Simulation summary

We ran DFT-PBE on a Ga_Zn center in ordered Mg0.5Cd0.25Zn0.25O (No. 99) (on 1 of 4 sublattice sites) and found that its lattice constant a is 3.070 Å, its lattice constant c is 9.663 Å, its mean distance from the doped site to its 5 nearest neighbours is 2.035 Å and its change in volume per atom is 3.159 %.
We ran PBE+D3 on barium silicide(11-20) (No. 191) (4.1 Å thin film) and found that its work function is 3.34 eV.
When anti-CdCl2-type cesium monoxide(11-20) (8.3 Å thin film) is calculated with HSE06@PBE, the calculated smallest direct gap is 2.106 eV. Experimentally, bulk Cs2O (R-3m) has a smallest direct gap of 2.2 eV (powder, 4.2 K, optical absorption).
When BaHfTe3(100) (No. 62) (12.0 Å thin film) is calculated with PBE0@PBE, the calculated band gap is 2.02 eV.
When a neutral W vacancy (site 2 of 2) in NbW2MoSe8 (Pmm2) (24-atom cell) is calculated with GFN1-xTB (tight binding), the density of states within about 0.4 eV of the Fermi level is 0.767 states/eV per atom.
We ran DFT-PBEsol on copper monoselenide(10-10) (No. 194) (10.1 Å thin film) and found that its work function is 5.59 eV.
We ran PET-OMat-S (machine-learned potential) on a Sn_Ge^× center in ordered Sn0.125Ge0.125Si0.75 (No. 111) (32-atom supercell, elemental reference states) and found that its defect formation energy is 0.36 eV.
We ran DFT-r2SCAN on MnFe(110) (No. 221) (5.9 Å thin film) and found that its density of states within about 0.2 eV of the Fermi level is 0.935 states/eV per atom, its spin polarisation near the Fermi level is -8.02 % and its largest spin moment on one atom is 3.243 μB.